Co2Si3, (0001)-oriented film, about 9 Å thick / DFT (PBEsol) / workfunction: 4.7 eV
ScZrGa4 (Imm2), (010) surface, 13.1 Å film / DFT (PBEsol) / workfunction: 4.4 eV
monoclinic Sc2CrC2 (#12), (001) surface plane, 16.5 Å film / HSE06 hybrid DFT / workfunction: 3.2 eV
hexagonal Y2Ir3Ga (#194), (10-10) surface plane, 14.2 Å film / r2SCAN+SOC / workfunction: 3.5 eV
orthorhombic Ba3CaMg (#63), (001) surface plane, 9.3 Å film / r2SCAN+SOC / workfunction: 2.5 eV
cubic CuZnAs (#216), (110) surface plane, 10.1 Å film / DFT-LDA / workfunction: 5.0 eV
ScTi3, (001)-oriented film, about 9 Å thick ({0001} on the underlying hexagonal axes) / r2SCAN meta-GGA / workfunction: 4.1 eV
tetragonal BaZn2Sb2 (#129), (100) surface plane, 12.6 Å film / DFT-LDA / workfunction: 3.9 eV
monoclinic 1T'-tungsten telluride, ultrathin sheet, 2 layers / r2SCAN+D3(BJ) / workfunction: 4.6 eV [measured: WTe2 (Pmn21): work function = 4.9 eV ((001) face, laser ARPES)]
orthorhombic YAlC (#63), (110) surface plane, 16.2 Å film / r2SCAN meta-GGA / workfunction: 3.2 eV
Ba2Cd (I4/mmm), (110) surface, 11.9 Å film / DFT-LDA / workfunction: 2.7 eV
Mg3La4Y (P4/mmm), (110) surface, 5.4 Å film / HSEsol / workfunction: 3.2 eV